First-principles data

* 4H-SiC (space group P63mc), -3% uniaxial strain along [0001]: MEAM (force field) atomic volume 10.1 A^3/atom; vs experiment: unstrained SiC (24-layer polytype, R3m): volume = 10.37 Å³/atom (diffraction)
* alpha-Zr (space group P63/mmc): ADP (force field) atomic volume 23.1 A^3/atom; vs experiment: volume = 23.28 Å³/atom (diffraction)
* cubic perovskite KNiF3: RPBE (remark: doubtful) computed Eg 0.00 eV; vs experiment: band gap = 6.2 eV (cubic perovskite, approximate value)
* cubic CsSnBr3, under uniaxial strain of -1% in the [110] direction: WC electron effective mass 0.12 m0
* PdSi (space group F-43m): DFT-PBE atomic volume 20.3 A^3/atom; vs experiment: PdSi (Pnma): volume = 14.51 Å³/atom (diffraction)
* orthorhombic Ca2CoF6 (space group Cmce, no. 64): PBE+U unit-cell parameter a 16.16 angstrom, b-axis lattice constant 5.452 angstrom, c 5.445 angstrom
* cubic EuH2 (space group Fm-3m, no. 225): DFT-PBEsol formation enthalpy -0.63 eV/atom
* KMnF5 (space group Cmce): PBE+U maximum site-projected spin moment 2.950 μ_B
* In2NAs (space group P-4m2): DFT-PBEsol atomic volume 21.1 A^3/atom
* monoclinic Au2GeS3 (space group Cc, no. 9): optB88-vdW atomic volume 22.8 A^3/atom
* orthorhombic HfZr3Se8 (space group Pmmm, no. 47): DFT (r2SCAN) (remark: doubtful) electronic DOS in a window of about ±0.4 eV centered on the Fermi energy 0.288 states/eV per atom
* TaO2, 2D sheet: revPBE computed Eg 0.00 eV
* tetragonal Ti4CN3 (space group P4/mmm, no. 123), under uniaxial strain of +1% in the [001] direction: GFN1-xTB (tight binding) atomic volume 9.4 A^3/atom
* orthorhombic SnSi4Ge5 (space group Imm2, no. 44), applied [001]–[100] shear of +4.5%: RPBE (remark: doubtful: so small a gap may close between the k-points) computed Eg 0.02 eV
* VIn3O6 (space group R3): r2SCAN+rVV10 electronic DOS in a window of about ±0.2 eV centered on the Fermi energy 0.046 states/eV per atom, spin polarisation in the vicinity of the Fermi level 81.10 %, maximum site-projected spin moment 1.811 μ_B
* trigonal W4S5Se3 (space group P3m1, no. 156): LDA (VWN) computed Eg 0.67 eV